First-principles data

1. cubic PdSe2, Co incorporated on the Pd sublattice, site fraction 1/8: DFT (PBE) lattice constant a 6.214 Å, mean distance from the doped site to its 6 nearest neighbours 2.439 Å, change in volume per atom -2.576 %
2. SnSi3Ge4 (space group No. 215): r2SCAN meta-GGA transverse speed of sound in a polycrystal 3.486 km/s, elastic Debye temperature 403.5 K
3. Nb2AsP (space group No. 7), (010) surface, 14.3 Å thin film: r2SCAN meta-GGA electron affinity 3.95 eV
4. HfZrC2 (space group No. 166), (11-20) surface, 6.6 Å thin film: DFT (PBEsol) work function 3.24 eV
5. AlB2N3 (space group No. 44), (100) surface, 5.5 Å thin film: LAK (remark: doubtful: it includes the strain energy of another functional's geometry) surface energy 1.78 J/m2
6. TiW5 (space group Cmmm): DFT (PBEsol) calculated band gap 0.00 eV
7. TaNiSi (space group No. 216), (110) surface, 7.9 Å thin film: PET-OMat-S (machine-learned potential) surface energy 1.75 J/m2
8. WZrSi2, slab model of the (010) surface, thickness: approx. 10 Å, indexing: ordered cell: PBE+SOC work function 3.48 eV
9. ZnCuAl4O8 (space group No. 216): DFT (PBEsol) (remark: doubtful) density of states within about 0.4 eV of the Fermi level 0.237 states/eV per atom, spin polarisation near the Fermi level -80.58 %
10. CdZnTe2 (space group P3m1), (11-20) surface, 8.8 Å film: rev-vdW-DF2 ionization potential 5.43 eV
11. AgInI2 (space group No. 140): DFT (PBEsol) hole mass (harmonic mean over directions) 0.336 m_e, shear modulus (Hill average) 8.91 GPa, Young's modulus (Hill average) 23.76 GPa, elastic constant C11 33.60 GPa, elastic constant C12 18.08 GPa, elastic constant C13 18.81 GPa
12. cubic diamond (C), (110) surface, 3.8-Å-thick slab passivated with hydrogen: HSE06@PBE calculated band gap 3.58 eV [experiment: bulk C (diamond, Fd-3m): band gap 5.5 eV]
13. In4AlAs5 (space group No. 8), (010) surface, 8.6 Å thin film: DFT (PBE) electron affinity 4.04 eV
14. MgZnSe2 (space group P3m1), (11-20) surface, 6.1 Å film: HSE06@PBE calculated band gap 3.46 eV
15. TiTaNbC3 (space group P3m1), neutral Ti-on-Nb antisite, 24-atom cell: DFT (PBE) density of states within about 0.4 eV of the Fermi level 0.320 states/eV per atom
16. BiSbTe3 (space group P21/m), sheet, 1 layer: PBE+D3(BJ) ionization potential 5.11 eV